Calculated properties

Compound; Symmetry; System; experimental value; Method; Remark; Result
Al5PSb4; R3m; -; -; PBEsol; without LO-TO splitting; highest Γ-point phonon frequency 414 cm⁻¹
PbTl2I2Cl2; Cm; -; -; HSE06; -; "highest zone-center phonon frequency of the computed cell 155.9 cm⁻¹; mixing energy relative to Tl2PbI4 and Tl2PbCl4 in the C2/m structure 13.15 meV atom⁻¹"
TiNbGeC; P-6m2; -; -; PET-OMat-S (machine-learned potential); -; "modulus of rigidity (Hill average) 105.4 GPa; E_VRH 262.9 GPa; elastic stiffness c11 288.6 GPa; elastic stiffness c12 107.7 GPa; elastic stiffness c13 115.3 GPa; elastic stiffness c33 306.4 GPa"
monoclinic WNiO4; -; (010) biaxial strain, ε = -0.75%; unstrained WNiO4 (P2/c): volume 10.65 Å³/atom (diffraction); r2SCAN+rVV10; not the ground state; volume per atom 10.4 Å³ per atom
SnPdAu2; I-4m2; -; -; WC; -; "DOS near EF (about ±0.2 eV) 0.455 states/eV per atom; mean magnitude of the group velocity on the Fermi surface 6.842 10⁵ m/s"
Zn2Cd3PbSe6; Cm; -; -; HLE16; doubtful; hole conductivity effective mass (directional harmonic mean) 2.001 m_0
A15 PtTi3; -; applied [001]–[110] shear of +4.5%; -; PET-OMat-S (machine-learned potential); -; frequency of the lowest Γ-point optical mode (negative values denote imaginary frequencies) 110.3 cm⁻¹
AlPd2Zr; Fm-3m; same cell size and shape as ZrPd2In; -; HSE12; -; "DOS near EF (about ±0.2 eV) 0.524 states/eV per atom; mean magnitude of the group velocity on the Fermi surface 5.236 10⁵ m/s"